Computed values

formula & space group & system & functional & remark & result & experiment \\
\hline
KTaO$_3$ (potassium tantalum oxide) & No. 148 & (11-20)-oriented surface, 8.1 Å thick film & DFT-HSE06 & - & calculated E$_g$ (direct) 5.856 eV & bulk KTaO3 (Pm-3m): smallest direct gap 4.15 eV (295 K, spectroscopic ellipsometry) \\
Ba$_2$ZnSn & No. 11 & - & DFT-PBEsol & - & B$_0$ 23 GPa & - \\
CaZnGe (10-10) & No. 189 & 17.9 Å thick film & HISS & - & E$_{vac}$ − E$_F$ 2.84 eV & - \\
Sr3Cu2AgZn3 & P-62c & - & r2SCAN+D3(BJ) & - & atomic volume 22.5 Å^3/atom & - \\
antiperovskite MgCo$_3$C & - & Cu at the Mg position, dopant: Cu, 25% & DFT-HSE06 & doubtful: the run may have ended in a false, metastable or unconverged electronic or spin state & D(E) averaged from about 0.4 eV below to about 0.4 eV above E$_F$ 0.346 states/eV per atom; near-E$_F$ spin polarization -48.65 %; net spin magnetic moment per cell 20.92 Bohr magnetons; maximum local spin moment 1.834 Bohr magnetons & - \\
Ta$_2$NbCN$_2$ (11-20) & No. 156 & 4.4 Å thick film & PET-OMat-S (machine-learned potential) & - & γ$_{surf}$ 2.69 J m⁻² & - \\
L12 Fe$_3$Pt & - & Au at the Pt position, site fraction 1/8 & BEEF-vdW & - & D(E) averaged from about 0.4 eV below to about 0.4 eV above E$_F$ 1.065 states/eV per atom; near-E$_F$ spin polarization -61.48 %; net spin magnetic moment per cell 67.81 Bohr magnetons; maximum local spin moment 2.739 Bohr magnetons & - \\
TaRuGe & No. 187 & - & GAM & - & D(E) averaged from about 0.2 eV below to about 0.2 eV above E$_F$ 0.527 states/eV per atom; average band velocity magnitude at E$_F$ 5.608 10⁵ m/s; VRH shear modulus G 115.5 GPa; VRH Young's modulus 295.7 GPa; elastic constant C$_{11}$ 427.2 GPa; elastic constant C$_{12}$ 191.3 GPa & - \\
Bi$_2$Fe$_4$O$_9$ & No. 55 & S at the O position (site 3 of 4), site fraction 1/18 & DFT-HSE06 & not the ground state & calculated largest gap near E$_F$ 2.262 eV; calculated energy gap between occupied and unoccupied states 2.262 eV; net spin magnetic moment per cell 40 Bohr magnetons; maximum local spin moment 4.187 Bohr magnetons & undoped Bi2Fe4O9 (Pbam): band gap 2.1 eV (approximate value) \\
Fr$_5$AuBr$_4$ & No. 139 & - & DFT-r2SCAN & - & atomic volume 51.7 Å^3/atom & - \\
kesterite copper zinc tin selenide & No. 82 & Sc at the Sn position, site fraction 1/5 & optB88-vdW & doubtful: it includes the strain energy of another functional's geometry & energy of substitution -2.79 eV & - \\
CaRhSb$_2$ (100) & No. 129 & 10.8 Å thick film & vdW-DF3-opt1 & - & E$_{vac}$ − E$_F$ 4.26 eV & - \\
MgSc$_2$In & No. 47 & - & SG4 & doubtful: it includes the strain energy of another functional's geometry & formation enthalpy -0.29 eV/atom & - \\
MgAuAg$_3$ & No. 63 & - & DFT-r2SCAN & - & atomic volume 17.3 Å^3/atom & - \\
TiRhCu$_2$ & No. 123 & neutral Rh antisite on the Ti site, periodic cell with 32 atoms & DFT-r2SCAN & - & D(E) averaged from about 0.4 eV below to about 0.4 eV above E$_F$ 0.793 states/eV per atom & - \\
TaIrRhCo & P-1 & - & BEEF-vdW & - & D(E) averaged from about 0.4 eV below to about 0.4 eV above E$_F$ 0.753 states/eV per atom & - \\
HfI$_4$ (hafnium(IV) iodide) & No. 2 & neutral Hf-site vacancy, periodic cell with 30 atoms & DD-r2SCANH & - & calculated largest gap near E$_F$ 1.767 eV; calculated energy gap between occupied and unoccupied states 1.767 eV & - \\
Al2CoCu2 & Fmmm & - & DFT-r2SCAN & - & calculated E$_{gap}$ 0.00 eV & - \\
Ru$_2$RhCo$_3$ & No. 156 & - & DFT-PBEsol & - & calculated E$_{gap}$ 0.00 eV & - \\
HfTiS$_2$Se$_2$ & No. 10 & - & LDA (VWN) & - & D(E) averaged from about 0.2 eV below to about 0.2 eV above E$_F$ 0.157 states/eV per atom & - \\
Au5Ag5Al2 & C2/m & Ni substituting for Al, 1 in 6 & r2SCAN+rVV10 & doubtful & energy of substitution 0.97 eV & - \\
V$_2$FeNiSn$_2$ (110) & No. 122 & 4.1 Å thick film & DFT-PBEsol & - & mean distance to the closest neighbouring atom 2.278 angstrom; slab thickness d between the centres of the outermost atoms 2.894 angstrom; closest atom–atom distance 1.966 angstrom & - \\
CoSe$_2$ (cobalt diselenide) & No. 227 & (001)-oriented surface, 11.9 Å thick film & DFT-PBEsol & - & mean distance to the closest neighbouring atom 2.287 angstrom; slab thickness d between the centres of the outermost atoms 9.616 angstrom; closest atom–atom distance 2.199 angstrom & - \\
AsS$_2$ & No. 4 & Co at the S position (site 3 of 8), site fraction 1/16 & OFR2 & doubtful: it includes the strain energy of another functional's geometry & energy of substitution 1.38 eV & - \\